Simulation summary

## Sc6PtS2 [P-62m]
r2SCAN+SOC results
electronic density of states near the Fermi level (within about 0.2 eV): 0.995 states/eV per atom

## GeSiO4 [P-421m, no. 113], -0.8% biaxial strain in the (001) plane
DFT (PBEsol) results
theoretical minimum direct band gap: 2.926 eV

## TaRb3Se4 [I-43m, no. 217]
hybrid DFT (HSE06) results
atomic volume: 37 A^3/atom

## SnHf4S9Se [P3m1, no. 156]
r2SCAN+D3(BJ) results
electron effective mass m*: 0.57 mₑ

## Al3Ga3P4As2 [P3m1, no. 156]
hybrid DFT (HSE06) results
lattice parameter a: 3.918 Å
lattice parameter c: 19.19 Å
mass per unit volume: 3.671 g cm⁻³
mean nearest-neighbour (NN) spacing: 2.381 Å

## ReVMo2S8 [Imm2, no. 44]
hybrid DFT (HSE06) results
theoretical minimum direct band gap: 1.812 eV

## PaRbF6 [Cmme, no. 67]
r2SCAN+D3(BJ) results
remark: doubtful
hole conductivity effective mass (directional harmonic mean): 5.393 mₑ

## Hf2AlC MAX phase [P63/mmc]
DFT (PBEsol) results
electronic density of states near the Fermi level (within about 0.2 eV): 0.282 states/eV per atom
Voigt–Reuss–Hill shear modulus: 111.0 GPa
Young's modulus (Voigt–Reuss–Hill average): 264.9 GPa
second-order elastic constant C11: 303.9 GPa
second-order elastic constant C12: 68.96 GPa
second-order elastic constant C13: 70.59 GPa

## Sn2Nb3 [P4/mbm, no. 127]
DFT (PBEsol) results
atomic volume: 19 A^3/atom

## R-diniobium pentoxide, -1% biaxial strain in the (010) plane
DFT (PBEsol) results
atomic volume: 14 A^3/atom
observed: unstrained Nb2O5 (C2/m): volume = 14.64 Å³/atom (diffraction)

## Sn3Hf2Te10 [P-3m1, no. 164]
r2SCAN+D3(BJ) results
mass per unit volume: 6.864 g cm⁻³
mean nearest-neighbour (NN) spacing: 2.919 Å
lattice parameter a: 4.051 Å
lattice parameter c: 33.85 Å
mean distance d_avg of the 3 nearest atoms from the Te site: 2.919 Å

## Sc2S3 (discandium trisulfide) [Fddd, no. 70]
DFT (PBEsol) results
strong-absorption onset (α = 10 μm⁻¹): 2.017 eV
reflectance R at λ = 589 nm: 39.40 %
refractive index at 589 nm: 4.248
extinction coefficient k at 589 nm: 0.707
refractive index at 193 nm: 1.790
extinction coefficient k at 193 nm: 1.741

## Ge3S4Te2 [P3m1, no. 156], +1% biaxial strain in the (0001) plane
rev-vdW-DF2 results
electronic density of states near the Fermi level (within about 0.2 eV): 0.484 states/eV per atom
E_strained − E_unstrained: 1.992 meV atom⁻¹
⟨σ∥⟩ (tension positive): 1.405 GPa

## Au3W [Pmmn, no. 59], +0.75% uniaxial strain along [010]
HSE12 results
theoretical energy gap: 0.0 eV

## CoRuSc4 [P4/mmm, no. 123], +1% biaxial strain in the (001) plane
SevenNet-0 (machine-learned potential) results
atomic volume: 20 A^3/atom

## WCoNi2Al4 [P4/mmm]
hybrid DFT (HSE06) results
electronic density of states near the Fermi level (within about 0.2 eV): 0.201 states/eV per atom
electron spin polarization in an energy window around EF: 25.07 %
maximum local spin moment: 1.737 Bohr magnetons